Calculated properties

rhombohedral Cd₃BeS₂Se₂ (R3m) by HSE06 -> calculated smallest direct gap 1.877 eV
trigonal sodium lithium zinc sulfide (NaLiZnS₂) (P3m1) by r2SCAN+D3(BJ) -> calculated smallest direct gap 2.438 eV; vs experiment: NaLiZnS2 (alloy, P-3m1): band gap 3.41 eV (UV-Vis transmission)
orthorhombic magnesium titanium oxide (Mg₂TiO₄) (Imma), in the unit cell of Mg₂SiO₄ by GW (G₀W₀@PBEsol) -> calculated smallest direct gap 6.733 eV
Ga7AlTeSe7 (P3m1) by PBEsol+D3(BJ) -> calculated smallest direct gap 0.609 eV
tetragonal TiLa₂N₂Se₂ (I4/mmm), in the unit cell of La₂ZrN₂Se₂ by HSE06 -> calculated smallest direct gap 0.959 eV
monoclinic AgCNS (C2/c), under +6.75% shear between [100] and [010] by MS0 -> calculated smallest direct gap 2.873 eV
monoclinic NbLaSrBaO₆ (Cm) by evGW0@r2SCAN -> calculated smallest direct gap 5.214 eV, median energy of the optical transitions 9.832 eV
tetragonal Mg₃BN₃ (P4/mmm), (100) plane strained biaxially by -0.75% by evGW@r2SCAN -> calculated smallest direct gap 2.208 eV
wurtzite MgTe, under +3.6% shear between [11̄00] and [112̄0] by HSE06 -> calculated smallest direct gap 3.228 eV, hole mass (harmonic mean over directions) 0.551 m_e, energy relative to the unstrained cell 1.753 meV/atom, shear stress 0.464 GPa; vs experiment: unstrained MgTe (β, wurtzite, P63mc): band gap 3.49 eV (direct)
YSc3AlN5 (Imm2) by PBEsol -> calculated smallest direct gap 0.588 eV
rhombohedral sodium lithium sulfide (NaLi₅S₆) (R32) by HSE06 -> calculated smallest direct gap 1.914 eV
kiddcreekite WSnCu₆S₈ by r2SCAN50 -> calculated smallest direct gap 4.391 eV
ZnGa2S4 (P-3m1) by HSE06+D3 -> calculated smallest direct gap 1.631 eV, hole mass (harmonic mean over directions) 0.545 m_e
tetragonal CHN, external pressure of 1 GPa by r2SCAN+rVV10 -> calculated smallest direct gap 6.683 eV
tetragonal potassium palladium silver oxide (K₅PdAgO₂) (P4/mmm), uniaxial strain ∥ [001]: +2%, transverse dimensions constant by HSE06 -> calculated smallest direct gap 1.017 eV, energy relative to the unstrained cell 1.859 meV/atom, uniaxial stress, positive in tension 1.058 GPa
tetragonal copper nitride (CuN₃) (I4₁/amd), external pressure of 8 GPa by DSH -> calculated smallest direct gap 2.421 eV; vs experiment: CuN3 (I41/a) at ambient pressure: band gap 4.17 eV
Ta4Ru2NiPdSn4 (I-4) by r²SCAN -> calculated smallest direct gap 0.936 eV
orthorhombic C₂H₂N₂O (Pnma), external pressure of 4 GPa by PBEsol+D4 -> calculated smallest direct gap 3.504 eV
monoclinic RbAsF₄ (C2) by DSH -> calculated smallest direct gap 9.307 eV
zinc-blende CdSe, (110) plane strained biaxially by +1.6% by HSE06 -> calculated smallest direct gap 1.357 eV, hole mass (harmonic mean over directions) 0.274 m_e, energy relative to the unstrained cell 3.479 meV/atom, mean in-plane stress, positive in tension 1.279 GPa; vs experiment: unstrained CdSe (P63mc): hole mass 0.6 m_e (density-of-states); unstrained CdSe (sphalerite, F-43m): band gap 1.7 eV (300 K, direct)
monoclinic NaNCO (Cm) by DD-r2SCANH -> calculated smallest direct gap 8.854 eV
cubic TaRuFeAl intermetallic (F4̄3m) by HSE06 -> calculated smallest direct gap 1.341 eV, hole mass (harmonic mean over directions) 0.430 m_e, shear modulus (Hill average) 164.1 GPa, Young's modulus (Hill average) 404.1 GPa, elastic constant C11 456.5 GPa, elastic constant C12 147.5 GPa
rhombohedral scandium selenide (Sc₂Se₃) (R3̄) by GLLB-SC -> calculated smallest direct gap 2.436 eV; vs experiment: Sc2Se3 (Fddd): band gap 2.13 eV
C2H6N10O2 (P-1), +2% biaxial strain in the (001) plane, other dimensions held by HSE06+D3 -> calculated smallest direct gap 4.723 eV, energy relative to the unstrained cell 0.738 meV/atom, mean in-plane stress, positive in tension 1.164 GPa